Computed values

cubic MnAl [Pm-3m], substitutional Mg on the Al site, on 1 of 16 sublattice sites; DFT-PBEsol; density of states N(E) averaged over approximately EF ± 0.4 eV: 0.963 states/eV per atom; spin polarisation near the Fermi level: -73.67 %; cell spin magnetic moment: 30.79 μ_B; max. atomic spin moment ms: 1.997 μ_B
paramontroseite VO2 [Pnma], substitutional H on the O site (site 1 of 2), on 1 of 16 sublattice sites; DFT-PBEsol; ΔE_sub: 3.8 eV
TiTa2 [I4/mmm], (110) surface, 7.0 Å film; DFT-HSE06; workfunction: 4.9 eV
Sn2HfF8 [C2/m]; rVV10; ΔEf: -3.1 eV atom⁻¹
Ta2Nb4As3P3 [P1], Hf substituting for Nb (site 3 of 4), 1 in 16; DFT-PBEsol (remark: doubtful: it relaxed to a cell whose proportions differ from the given one's by over 8%); density of states N(E) averaged over approximately EF ± 0.4 eV: 0.308 states/eV per atom
Pd2AuIn2 [P4/mbm], (100) surface, 11.1 Å film; v2-sregTM; density of states N(E) averaged over approximately EF ± 0.2 eV: 0.366 states/eV per atom
monoclinic CdHgZn2Se4 [Pm]; WC (remark: doubtful: it includes the strain energy of another functional's geometry); formation energy referenced to the Pmn21 phases of HgZnSe2 and CdZnSe2: 0.683 meV per atom
orthorhombic GdAlO3; DFT-r2SCAN; average volume per atom: 10 Å3/atom; vs experiment: volume 10.38 Å³/atom (295 K, diffraction)
triclinic MgZn5SeTe5 [P1], substitutional Bi on the Zn site (site 1 of 5), on 1 of 10 sublattice sites; DFT-r2SCAN; ΔE_sub: 2.4 eV
ZrMn6Sn6 [P6/mmm], In substituting for Sn (site 2 of 3), 1 in 18; DFT-PBEsol; density of states N(E) averaged over approximately EF ± 0.4 eV: 0.577 states/eV per atom; spin polarisation near the Fermi level: 0.19 %; cell spin magnetic moment: 37.85 μ_B; max. atomic spin moment ms: 2.293 μ_B
1T-HfTe2 [P-3m1], two-dimensional crystal, thickness of 3 layers; r2SCAN+D3(BJ); density of states N(E) averaged over approximately EF ± 0.2 eV: 0.160 states/eV per atom
rhombohedral VFe4AlSi2 [R-3m], substitutional Mo on the vanadium site, on 1 of 4 sublattice sites; PBEsol+SOC (remark: doubtful: the moment doesn't fit the electron count, so bands are partly filled on this k-mesh); cell spin magnetic moment: 0.845 μ_B; max. atomic spin moment ms: 0.098 μ_B; maximum absolute local orbital moment: 0.001 μ_B
tetragonal TiCuSb [I4/mmm], neutral Cu vacancy, 30-site supercell, all Δμ = 0 relative to the elemental phases; r2SCAN+SOC (remark: doubtful: it includes the strain energy of another functional's geometry); formation enthalpy: 0.2 eV
tetragonal GeS2 [P42/nmc], substitutional Se on the S site, on 1 of 16 sublattice sites; LDA+SOC (remark: doubtful: it includes the strain energy of another functional's geometry); ΔE_sub: 0.4 eV
Nb6Mo5Co [Immm]; DFT-PBEsol; ΔEf: -0.1 eV atom⁻¹
K4CuAgSbBi [Cm]; DFT-r2SCAN; bulk modulus B: 19 GPa
trigonal ordered Ga0.75Al0.25P [P3m1], neutral Ga on the P site (site 3 of 8), 48-site supercell; DFT-HSE06 (remark: doubtful: the moment doesn't fit the electron count, so bands are partly filled on this k-mesh); calculated maximum gap around the Fermi energy: 0.658 eV; calculated E_LUMO − E_HOMO: 0.000 eV; cell spin magnetic moment: 1 μ_B; max. atomic spin moment ms: 0.163 μ_B
orthorhombic CaAuInGa [Cmc21], (110)-oriented surface, d_slab = 12.5 Å; DFT-PBEsol; calculated VBM–CBM gap: 0.0 eV
rhombohedral Ca3Ta3WN8 [R-3m]; DFT-HSE06; density of states N(E) averaged over approximately EF ± 0.4 eV: 0.302 states/eV per atom
rhombohedral RbAgF2 [R-3m], (11-20)-oriented surface, d_slab = 12.3 Å; HSEsol+SOC; calculated smallest direct gap: 4.076 eV
tetragonal Ba2SrZn [P4/mmm], neutral interstitial Zn, 32-site supercell, all Δμ = 0 relative to the elemental phases; DFT-PBEsol; formation enthalpy: 0.0 eV
orthorhombic TaAuZn2 [Cmmm]; DFT-PBEsol; bulk modulus B: 159 GPa
orthorhombic Ba5As2P [Ama2]; DFT-PBEsol (remark: doubtful: the cell and its end members may not have kept one structure); formation energy referenced to the P63/mcm phases of Ba5As3 and Ba5P3: 1.884 meV per atom
triclinic B5P2AsSb2 [P1]; rSCAN; me*: 0.29 m0